Computed values

Rb<sub>2</sub>CO<sub>3</sub> [No. 14]
functional: optB88-vdW
lattice constant a: 5.887 Å
lattice constant b: 10.176 Å
lattice constant c: 7.139 Å
cell angle β: 99.28 degrees

L21 Pd<sub>2</sub>ZrAl
functional: PET-MAD (a learned potential that was trained on r2SCAN), at its own relaxed structure and not DFT's
volume: 17 Å³ per atom

211 MAX phase Nb<sub>2</sub>AlC
functional: MS2
remark: without LO-TO splitting
highest zone-center phonon frequency: 651 cm⁻¹

chalcopyrite CdSiP<sub>2</sub>, on the r2SCAN structure
functional: r2SCANh
calculated band gap: 2.1 eV
lab value: band gap 2.2 eV (chalcopyrite, 0 K)

rutile CoF<sub>2</sub>
functional: HSE06+D3
remark: D3 may have made this false
spin moment of Co: 2.64 μB
lab value: ordered moment 2.57 μB (rutile, powder, for Co, neutron diffraction)

orthorhombic BeSiN<sub>2</sub>
functional: optB86b-vdW
isotropic shear modulus: 176 GPa
isotropic Young's modulus: 418 GPa
isotropic Poisson's ratio: 0.190
elastic constant C11: 498 GPa
elastic constant C12: 121 GPa
elastic constant C13: 76.8 GPa

2H-WSe<sub>2</sub>, on the r2SCAN+rVV10 structure
functional: HISS
calculated band gap: 1.6 eV
lab value: band gap 1.32 eV (layered bulk crystal, scanning tunnelling spectroscopy)

CaO
functional: DFT-PBE
volume: 14 Å³ per atom
lab value: volume 13.95 Å³/atom (298 K, diffraction)